Benchmark for half-Heusler DyNiSb

### Lattice constant a
| source | value | notes |
|---|---|---|
| LDA | 6.191 Å | calculated |
| revPBE | 6.397 Å | calculated |
| r²SCAN | 6.308 Å | calculated |
| GGA-PBE | 6.354 Å | calculated |
| PBE+U | 6.374 Å | calculated |
| GGA-PBEsol | 6.266 Å | calculated |
| BEEF-vdW | 6.383 Å | calculated |
| PBE+D3 | 6.27 Å | calculated |
| HSE | 6.304 Å | calculated |
| vdW-DF3-opt2 | 6.299 Å | calculated |
| BLYP | 6.468 Å | calculated |
| optB86b-vdW | 6.304 Å | calculated |
| PBE0 | 6.303 Å | calculated |
| RPBE | 6.414 Å | calculated |
| experiment | 6.298 Å | powder |
| experiment | 6.308 Å | diffraction |

### Volume
| source | value | notes |
|---|---|---|
| optB88-vdW | 21.24 Å³/atom | calculated |
| GGA-PBE | 21.38 Å³/atom | calculated |
| HSE | 20.88 Å³/atom | calculated |
| PBE0 | 20.86 Å³/atom | calculated |
| MACE-MPA-0 (machine-learned potential) | 21.46 Å³/atom | calculated |
| HSE06+D3 | 19.78 Å³/atom | calculated |
| MS2 | 20.4 Å³/atom | calculated |
| HSEsol | 20.24 Å³/atom | calculated |
| r²SCAN0 | 20.66 Å³/atom | calculated |
| r²SCAN | 21.09 Å³/atom | calculated |
| LDA | 19.78 Å³/atom | calculated |
| PBE+D3 | 20.54 Å³/atom | calculated |
| r²SCAN+D4 | 20.73 Å³/atom | calculated |
| GGA-PBEsol | 20.5 Å³/atom | calculated |
| experiment | 20.92 Å³/atom | diffraction |

### Band gap
| source | value | notes |
|---|---|---|
| GGA-PBE | 0.00 eV | calculated |
| PBE+U | 0.00 eV | calculated |
| LDA+U | 0.00 eV | calculated |
| r²SCAN+U, with Dy³⁺ and U = 5 eV, on the r²SCAN structure | 0.20 eV | calculated |
| RPBE | 0.00 eV | calculated |
| HSE03 | 0.00 eV | calculated |
| PW91 | 0.00 eV | calculated |
| GGA-PBEsol | 0.00 eV | calculated |
| r²SCAN | 0.00 eV | calculated |
| WC | 0.00 eV | calculated |
| LDA | 0.00 eV | calculated |
| HSE | 0.00 eV | calculated |
| experiment | 0.13 eV | quoted experiment |